DFT results

Within DFT (r2SCAN), tetragonal YOF in P4/nmm is found to have a formation energy of -4.19 eV/atom. In experiments on YOF (R-3m), the formation enthalpy is -1235 kJ/mol (powder, 298 K, oxide melt drop solution calorimetry).

HgGa2Si6S2 in P-3m1 was studied in r²SCAN+rVV10, where its formation energy equals -0.23 eV/atom.

Within r²SCAN+rVV10, Bi2OF3 in Pn-3m is found to have a formation energy of -1.79 eV/atom.

Within DFT (r2SCAN), Ag2GeTeSe2 in Cmc21 is found to have a formation energy of -0.18 eV/atom.